Simulation summary

| Formula | Space group | System | Functional | Remark | Result | measured |
|---|---|---|---|---|---|---|
| IrPdSi₂ (010) | P2₁/m | 5.3 Å film | HSE06 | doubtful: it includes the strain energy of another functional's geometry | surface energy 1.9 J/m² | - |
| Ta2Nb9 | C2/m | (001) surface, 18.6 Å film | r2SCAN | - | work function 3.8 eV | - |
| Mg₆Pd₂Cu (112̄0) | P3̄m1 | 9.1 Å film | HSE12s | doubtful: it includes the strain energy of another functional's geometry | surface energy 0.9 J/m² | - |
| Nb₂C | P3̄m1 | Y on the Nb site, 1 in 18 | HSE03 | - | density of states within about 0.4 eV of the Fermi level 0.403 states/eV per atom | - |
| V₂Co₂Au | P4/mbm | - | HSE06 | - | density of states within about 0.4 eV of the Fermi level 0.585 states/eV per atom | - |
| Mg₄YPt₂ (001) | P4₂/mnm | 11.1 Å film | r2SCAN | - | surface energy 1.2 J/m² | - |
| ordered In₀.₅Al₀.₅As₀.₂₅Sb₀.₇₅ | Cm | P on the As site (next to 3 Al and 1 In), 1 in 6 | LDA | doubtful: it includes the strain energy of another functional's geometry | substitution energy 0.1 eV | - |
| SrBeAsH | P4/nmm | neutral O in an interstitial position, 32-atom cell | PBEsol | - | computed widest gap near the Fermi level 1.009 eV; computed gap between filled and empty levels 1.009 eV | - |
| La₃BiSe₂ | P3̄m1 | - | LDA | doubtful: it includes the strain energy of another functional's geometry | formation energy -1.7 eV per atom | - |
| Hf2TiSnZn2N2 | Amm2 | - | SOGGA11 | - | volume 16 Å³ per atom | - |
| Nb₅Bi (100) | Cmmm | 6.9 Å film | rMS-RPBEl | doubtful: it includes the strain energy of another functional's geometry | surface energy 1.8 J/m² | - |
| TiNb2SiGe5 | C2 | - | r2SCAN | - | volume 16 Å³ per atom | - |
| V3Mn4Si | R-3m | Pb substituting for Si, 1 in 4 | BEEF-vdW | - | density of states within about 0.4 eV of the Fermi level 0.588 states/eV per atom; spin polarisation near the Fermi level -45.06 %; net spin moment of the cell 4.097 μB; largest spin moment on one atom 0.756 μB | - |
| Zr₃Co₂PdAl₃ | P31m | neutral Al on the Co site, 27-atom cell | LDA | - | density of states within about 0.4 eV of the Fermi level 0.529 states/eV per atom | - |
| Nb₄WSi₃ (101) | I4/mcm | 6.7 Å film | PBEsol | - | density of states within about 0.2 eV of the Fermi level 0.669 states/eV per atom | - |
| stannite Cu₂CdSiTe₄ | I4̄2m | Zn on the Cu site, 1 in 8 | LAK | - | computed widest gap near the Fermi level 0.804 eV; computed gap between filled and empty levels 0.000 eV | - |
| ordered Sc₀.₅In₀.₅N | Pmc2₁ | neutral interstitial Sc, 32-atom cell, from the pure elements | HSE06 | doubtful: it includes the strain energy of another functional's geometry | formation energy 2.3 eV | - |
| ordered Ta₀.₆₂₅Nb₀.₃₇₅C | R3̄m | O on the C site (site 1 of 4), 12.5% O | r2SCAN | - | lattice constant a 3.152 Å; lattice constant c 62.69 Å; mean distance from the doped site to its 6 nearest neighbours 2.390 Å; change in volume per atom 0.677 % | - |
| Ti₄C₃Bi (112̄0) | R3̄m | 4.7 Å film | r2SCAN | - | density of states within about 0.2 eV of the Fermi level 0.507 states/eV per atom | - |
| BaRuP | P4/nmm | (100) surface, 8.1 Å film | r2SCAN+rVV10 | doubtful: it includes the strain energy of another functional's geometry | surface energy 1.2 J/m² | - |
| Ta₃Mo (100) | Pmma | 11.5 Å film | PBEsol | - | density of states within about 0.2 eV of the Fermi level 1.113 states/eV per atom | - |
| Si2CGe | Fmm2 | (100) surface, 12.2 Å film | BEEF-vdW | - | ionization energy 5.1 eV | - |
| Sc3MnC3 | Cmcm | (001) surface, 4.7 Å film | r2SCAN | - | work function 3.4 eV | - |
| La₈SiSb₅ | I4̄ | neutral vacant La site (3-fold site), 28-atom cell, from the pure elements | PET-OMAD-S (machine-learned potential) | - | formation energy 1.9 eV | - |
| Cu2In2Sb | C2/m | - | r2SCAN | - | density of states within about 0.2 eV of the Fermi level 0.322 states/eV per atom | - |
| SrH₂S₂ | P3̄m1 | free-standing 2D crystal, 2 layers | LDA | - | electron effective mass 0.38 electron masses | - |
| AmOCl | P4/nmm | neutral vacant O site, 24-atom cell | HSE06 | doubtful | density of states within about 0.4 eV of the Fermi level 0.181 states/eV per atom; spin polarisation near the Fermi level 100 % | - |
| InAl₂B₂As₅ (010) | Cm | 7.5 Å film | HSE06 | - | computed smallest direct gap 1.520 eV | - |
| TiIrGe | Pnma | - | HSE06 | - | computed band gap 0.0 eV | band gap 0 eV (a metal, no gap) |
| LaSi₂TaO₈ | I4̄ | neutral Ta on the Si site (site 2 of 2), 24-atom cell | vdW-DF-C09 | - | computed widest gap near the Fermi level 2.833 eV; computed gap between filled and empty levels 0.000 eV | - |
| CoAl₃ (0001) | P6₃/mmc | 3.7 Å film | HSE06 | doubtful: it includes the strain energy of another functional's geometry | surface energy 1.8 J/m² | - |
| BaPt₄Al₆ | P6̄m2 | neutral vacant Al site (12-fold site), 33-atom cell, from the pure elements | r2SCAN+rVV10+SOC | doubtful: it includes the strain energy of another functional's geometry | formation energy 2.2 eV | - |